Simulation summary

Q: What does DFT (PBEsol) give for Ge₄Si₅C₃ (P3m1)?
A: The DOS within ~0.4 eV of E_F is 0.161 states/eV per atom.

Task: estimate the PET-OMat-S (machine-learned potential) result for Fe₃TlGe₂ (P6/mmm) (remark: not the ground state).
Answer: G_VRH 71.11 GPa, Hill-averaged Young's modulus 175.5 GPa, C11 221.7 GPa, C12 78.74 GPa, C13 40.01 GPa and C33 229.5 GPa

Task: estimate the MACE-MPA-0+D3(BJ) (machine-learned potential) result for Cs₂BaPb₂Te₄ (C2/m) (remark: without LO-TO splitting).
Answer: ω_max(Γ) 131 cm-1

Q: What does DFT (PBEsol) give for RuO₂ (P4₂/mnm) (-0.5% biaxial strain in the (110) plane)?
A: The volume per atom is 10 Å³/atom.
Experiment gives unstrained RuO2 (P42/mnm) a volume of 10.46 Å³/atom (diffraction).

Task: estimate the DFT-LDA result for CoPt₇ (I4/mmm) (remark: doubtful: it includes the strain energy of another functional's geometry).
Answer: E_f 0.0 eV atom⁻¹

Task: estimate the SevenNet-l3i5 (machine-learned potential) result for HfAu₂ (I4/mmm) (at 3 GPa).
Answer: volume per atom 18 Å³/atom

Q: What does DFT (PBEsol) give for Mn2CuAu3 (Cmmm)?
A: The longest Cu bond length in the first coordination shell is 2.879 angstrom.

Task: estimate the DFT (PBEsol) result for ZrCu₄Mg (F4̄3m).
Answer: bulk elastic modulus 131 GPa

Q: What does DFT (PBEsol) give for HgB₂GeO₆ (R3̄) (-1.5% biaxial strain in the (11-20) plane)?
A: The hole effective mass m_h* harmonically averaged over directions is 1.723 m0, the E_strained − E_unstrained is 3.666 meV/atom and the average in-plane stress (tensile positive) is -3.918 GPa.

Task: estimate the r2SCANh result for Li4SnSiS6 (P1).
Answer: strong-absorption onset (α = 10 μm⁻¹) 3.896 eV, reflectance (589 nm) 13.85 %, 589 nm refractive index 2.185, extinction coefficient at 589 nm 0.000, 193 nm refractive index 2.646 and extinction coefficient at 193 nm 1.194

Task: estimate the DFT (PBEsol) result for Cu₂InGaTe₄ (I4̄2m).
Answer: E_f -0.2 eV atom⁻¹

Task: estimate the r2SCAN+D3(BJ) result for SnH₇N₃O₃ (P2₁/c).
Answer: theoretical min. direct gap 3.964 eV

Q: What does DFT (PBEsol) give for CaTl2Bi2 (P63/mmc)?
A: The volume per atom is 35 Å³/atom.

Task: estimate the r2SCAN meta-GGA result for Ba2Ni3PtP8 (P-4m2).
Answer: volume per atom 18 Å³/atom

Task: estimate the SOGGA result for Sr2FeNbO6 (C2/m) (remark: not the ground state).
Answer: net magnetic moment μ 0.5 μB/atom

Q: What does vdW-DF2 give for Fe₂AlGe (I4/mmm) (remark: doubtful: it includes the strain energy of another functional's geometry)?
A: The energy measured from that of the P4/mmm ordering with an unlike-pair fraction of 67% is -11.98 meV/atom.

Q: What does r2SCAN meta-GGA give for SrCaPd₂Al₄Si₂ (C2) (+2.4% biaxial strain in the (100) plane)?
A: The cell parameter a is 5.786 angstrom, the unit-cell parameter b is 11.26 angstrom, the unit-cell edge length c is 6.017 angstrom, the mass density is 4.280 g/cm^3, the average nearest-neighbor distance is 2.659 angstrom and the shortest Ca–neighbor distance in the first coordination shell is 3.127 angstrom.

Q: What does DFT (PBEsol) give for TaSi5C6 (P-4m2)?
A: The volume per atom is 11 Å³/atom.

Q: What does LAK give for Pb₆S₂SeTe₃ (C2/m) (remark: doubtful)?
A: The hole effective mass m_h* harmonically averaged over directions is 0.185 m0.

Q: What does HSE06 hybrid DFT give for Na₂CuSnCl₆ (R3) (at 1 GPa)?
A: The theoretical band-gap energy is 0.0 eV.

Q: What does LAK give for PbSnO₃ (I4/mcm)?
A: The theoretical band-gap energy is 2.7 eV.
Experiment gives PbSnO3 (Fd-3m) a band gap of 2.8 eV (powder, UV-vis diffuse reflectance).

Task: estimate the PET-OMat-S (machine-learned potential) result for ordered In₀.₆Al₀.₄P (R3m).
Answer: E_f -0.4 eV atom⁻¹

Task: estimate the r2SCAN meta-GGA result for ordered GeS₀.₄Se₀.₆ (I4/mmm).
Answer: E_f -0.1 eV atom⁻¹

Task: estimate the HSE06 hybrid DFT result for La₂PdAs₂ (P6₃/mmc) (at 0.5 GPa).
Answer: DOS within ~0.2 eV of E_F 0.113 states/eV per atom